{"formula": "R8 silicon", "case": "(10-11)-oriented surface, 10.5 Å film, hydrogen-capped", "xc": "DFT (LDA)", "remark": "doubtful: it includes the strain energy of another functional's geometry", "surface energy referenced to the bulk and molecular H2 [J m-2]": -0.045}
{"formula": "KCl", "case": "(110) film, about 8 Å thick", "xc": "DFT-r2SCAN", "electron affinity (EA) [eV]": 0.8}
{"formula": "ZrSSe", "sg": "P-3m1", "case": "ultrathin sheet, 4 layers", "xc": "r2SCAN+rVV10", "VBM depth below vacuum [eV]": 6.2}
{"formula": "Au", "sg": "Fm-3m", "case": "(110) surface, 17.3 Å film", "measured": "Au (Fm-3m): mean surface energy 1.37 J/m² (in ultra high vacuum or helium)", "xc": "DFT-PBEsol", "surface formation energy [J m-2]": 1.2}
{"formula": "InGaS2", "sg": "P3m1", "case": "ultrathin sheet, 3 layers", "xc": "PBE+D3(BJ)", "remark": "doubtful", "VBM depth below vacuum [eV]": 5.7}
{"formula": "Bi2Te2S", "sg": "R3m", "measured": "Bi2Te2S (R-3m): volume 32.29 Å³/atom (diffraction)", "xc": "PBE+D3(BJ)", "V/N [Å3/atom]": 31}
{"formula": "BaHfSe6", "case": "ultrathin sheet", "xc": "DFT-PBE", "remark": "doubtful", "workfunction [eV]": 6.2}
{"formula": "Pd4AuAgSn4", "sg": "Pm", "xc": "DFT-r2SCAN", "lattice parameter along the a axis [Å]": 5.642, "cell parameter along the b axis [Å]": 4.498, "unit cell dimension c [Å]": 7.703, "cell angle beta (conventional cell) [degrees]": 90.52}
{"formula": "half-Heusler TiPtSn", "case": "tantalum substitutional on titanium, 1 in 8", "xc": "DFT-PBE", "remark": "doubtful: it includes the strain energy of another functional's geometry", "substitutional energy [eV]": 1.6}
{"formula": "Cd2SSe", "sg": "Pmn21", "xc": "DFT (LDA)", "bulk modulus K [GPa]": 60}
{"formula": "CuInSeS", "sg": "Cc", "case": "(010)-oriented surface, 4.0 Å film", "measured": "bulk CuInSeS (alloy, I-42d): band gap 1.2 eV", "xc": "DFT-PBEsol", "theoretical band gap [eV]": 1.4}
{"formula": "CuAs2", "sg": "Pnnm", "case": "(100)-oriented surface, 9.5 Å film", "xc": "PW91", "DOS within ~0.2 eV of EF [states/eV per atom]": 0.371}
{"formula": "WZ gallium arsenide", "case": "(11-20)-oriented surface, 8.0 Å film", "measured": "GaAs (F-43m): ionisation energy 5.5 eV (photoemission threshold)", "xc": "DFT-PBEsol", "VBM depth below vacuum [eV]": 5.2}
{"formula": "Zr2Ir", "sg": "I4/mcm", "measured": "a = 6.512, c = 5.673 Å", "xc": "DFT-r2SCAN", "lattice parameter along the a axis [Å]": 6.504, "unit cell dimension c [Å]": 5.787, "density ρ [g/cm3]": 10.17, "average nearest-neighbor distance [Å]": 2.805, "shortest interatomic contact [Å]": 2.805}
{"formula": "Bi2Sb4Te9", "sg": "Cm", "case": "ultrathin sheet, 2 layers", "xc": "DFT (LDA)", "VBM depth below vacuum [eV]": 4.9}
{"formula": "Nb4VSe8", "sg": "P63/mmc", "case": "neutral antisite vanadium on the niobium sublattice (site 2 of 2), 26-atom cell", "xc": "DFT-PBEsol", "average outward breathing displacement of the defect's nearest neighbours [Å]": -0.069, "max. displacement of host atoms [Å]": 0.070}
{"formula": "SnGe", "sg": "P3m1", "case": "lead substitutional on tin, 1 in 18", "xc": "DFT-r2SCAN", "substitutional energy [eV]": 0.4}
{"formula": "InGa3N4", "sg": "P3m1", "case": "cadmium substitutional on gallium (site 1 of 3), 1 in 12", "xc": "DFT-PBEsol", "substitutional energy [eV]": 3.5}
{"formula": "Cs8BaPbBr12", "sg": "R-3", "xc": "PET-OMat-S (machine-learned potential)", "bulk modulus K [GPa]": 9}
{"formula": "CuAu-type PtNi", "case": "(110)-oriented surface, 3.8 Å film", "xc": "DFT-PBEsol", "average nearest-neighbor distance [Å]": 2.513, "distance between the top and bottom atomic planes of the slab [Å]": 1.830, "shortest interatomic contact [Å]": 2.513}
{"formula": "AlBNP", "sg": "P3m1", "case": "(11-20)-oriented surface, 11.1 Å film", "xc": "PET-OMAD-S (machine-learned potential)", "surface formation energy [J m-2]": 1.4}
{"formula": "HfTaNbC3", "sg": "I4mm", "case": "neutral antisite tantalum on the hafnium sublattice, 30-atom cell", "xc": "DFT-PBEsol", "DOS within ~0.4 eV of EF [states/eV per atom]": 0.316}
{"formula": "K2ReI4Cl2", "sg": "I4/mmm", "xc": "AM05", "remark": "doubtful", "harmonic mean of the directional hole effective masses [m_e]": 1.744}
{"formula": "CdMg3SeTeS2", "sg": "Pmm2", "xc": "DFT-PBEsol", "density ρ [g/cm3]": 3.592, "average nearest-neighbor distance [Å]": 2.529, "lattice parameter along the a axis [Å]": 4.226, "cell parameter along the b axis [Å]": 8.457, "unit cell dimension c [Å]": 5.898, "mean separation ⟨d⟩ between tellurium and its 4 closest neighbors [Å]": 2.742}
{"formula": "cesium lead bromide", "sg": "I4/mcm", "case": "(100)-oriented surface, 12.2 Å film", "xc": "DFT-PBEsol", "average nearest-neighbor distance [Å]": 3.039, "distance between the top and bottom atomic planes of the slab [Å]": 10.75, "shortest interatomic contact [Å]": 2.792}
{"formula": "indium arsenide", "case": "phosphorus substitutional on arsenic, 1 in 16", "xc": "rSCAN", "theoretical occupied-unoccupied gap [eV]": 0.000}
{"formula": "In2AlSb2As", "sg": "Imm2", "case": "(010)-oriented surface, 6.6 Å film", "xc": "DFT-PBEsol", "average nearest-neighbor distance [Å]": 2.665, "distance between the top and bottom atomic planes of the slab [Å]": 4.854, "shortest interatomic contact [Å]": 2.602}
{"formula": "PbSnO2", "sg": "R3m", "xc": "DFT-r2SCAN", "theoretical band gap [eV]": 1.4}
{"formula": "SnSiO4", "sg": "Cmmm", "case": "nitrogen substitutional on oxygen (4-fold site), 25% N", "xc": "DFT-PBEsol", "remark": "doubtful", "theoretical max. energy gap near EF [eV]": 0.629}
{"formula": "Mg3Au", "sg": "P63/mmc", "case": "(0001)-oriented surface, 17.2 Å film", "xc": "LDA+SOC", "DOS within ~0.2 eV of EF [states/eV per atom]": 0.348}
{"formula": "argutite (germania)", "case": "neutral vacant oxygen site, 48-atom cell", "measured": "undoped GeO2 (rutile, P42/mnm): band gap 4.68 eV", "xc": "PBEsol0", "theoretical max. energy gap near EF [eV]": 3.566, "theoretical occupied-unoccupied gap [eV]": 3.566}
{"formula": "Ga2AlN3", "sg": "Imm2", "case": "(010) surface, 19.1 Å film", "measured": "Ga2AlN3 (alloy, P63mc): band gap 4.09 eV (film, photoluminescence peak)", "xc": "revPBE", "theoretical min. direct gap [eV]": 2.177}